PAt3O4 in R3 by r²SCAN+rVV10 -> magnetic moment 0.00 μB/atom
t-tellurium by r²SCAN+rVV10 -> volume 34.2 Å³/atom [experiment: volume 33.99 Å³/atom (diffraction)]
rhombohedral Zr$_{2}$MgCN$_{2}$ in R3m, rhombohedral by DFT (r2SCAN) -> formation energy -1.30 eV/atom
monoclinic Mn$_{3}$Li$_{2}$Si$_{3}$O$_{10}$ in C2/c, monoclinic by hybrid DFT (HSE06) -> theoretical band gap 4.30 eV